| Crystal | Symmetry | expt. | Theory | Mean atomic volume [A^3/atom] |
|---|---|---|---|---|
| CsLi2BiI6 | R-3 | - | r2SCAN+rVV10 | 44.6 |
| TiPt$_{5}$Zn$_{2}$ | No. 139 | - | r2SCAN meta-GGA | 14.7 |
| Er(HSO$_{4}$)$_{3}$-II | - | - | r2SCAN meta-GGA | 11.5 |
| Sc$_{8}$Te | No. 189 | - | r2SCAN meta-GGA | 24.4 |
| BTe$_{3}$O$_{3}$F$_{15}$ | No. 176 | volume 15.40 Å³/atom (diffraction) | r2SCAN+rVV10 | 13.7 |
| TiCoP | No. 11 | - | r2SCAN meta-GGA | 12.0 |
| TiTa$_{2}$Ir | No. 131 | - | r2SCAN meta-GGA | 16.6 |
| Ba$_{2}$MnCmO$_{6}$ | No. 225 | - | r2SCAN+U | 14.2 |
| Ti$_{6}$In$_{2}$O | No. 12 | - | r2SCAN meta-GGA | 16.3 |
| RbPu(AsO$_{4}$)$_{2}$ | No. 12 | - | r2SCAN+U | 18.1 |
| CsCuRuF$_{6}$ | No. 15 | - | r2SCAN meta-GGA | 16.0 |
| Sc$_{2}$Pt$_{4}$GeSi | No. 38 | - | r2SCAN meta-GGA | 16.2 |
| LiY$_{3}$Rh$_{2}$ | No. 164 | - | r2SCAN meta-GGA | 20.9 |
| Ba$_{2}$ScHfSe$_{6}$ | No. 225 | - | r2SCAN+rVV10 | 28.1 |
| BaBe$_{2}$AsP | No. 107 | - | r2SCAN meta-GGA | 18.9 |
| Mg$_{3}$RhPd$_{2}$Ga$_{3}$ | No. 189 | - | r2SCAN meta-GGA | 16.0 |
| RbTlPdCl4 | Pmmm | - | r2SCAN+rVV10 | 30.5 |
| Ag$_{5}$Zn$_{2}$Ga$_{5}$ | No. 12 | - | r2SCAN meta-GGA | 17.5 |
| Sr$_{3}$BiAs | No. 14 | - | r2SCAN+rVV10 | 35.9 |
| NaAmO$_{2}$ | No. 141 | - | r2SCAN meta-GGA | 14.8 |
| C$_{7}$H$_{10}$CoN$_{2}$O$_{11}$ | No. 2 | - | r2SCAN+U+rVV10 | 9.1 |
| Gd2PtAl4Ge2 | I4/mmm | - | r2SCAN meta-GGA | 19.5 |
| SrCa$_{2}$GeN | No. 123 | - | r2SCAN meta-GGA | 23.8 |
| Y$_{2}$SnI$_{2}$ | No. 166 | - | r2SCAN+rVV10 | 35.0 |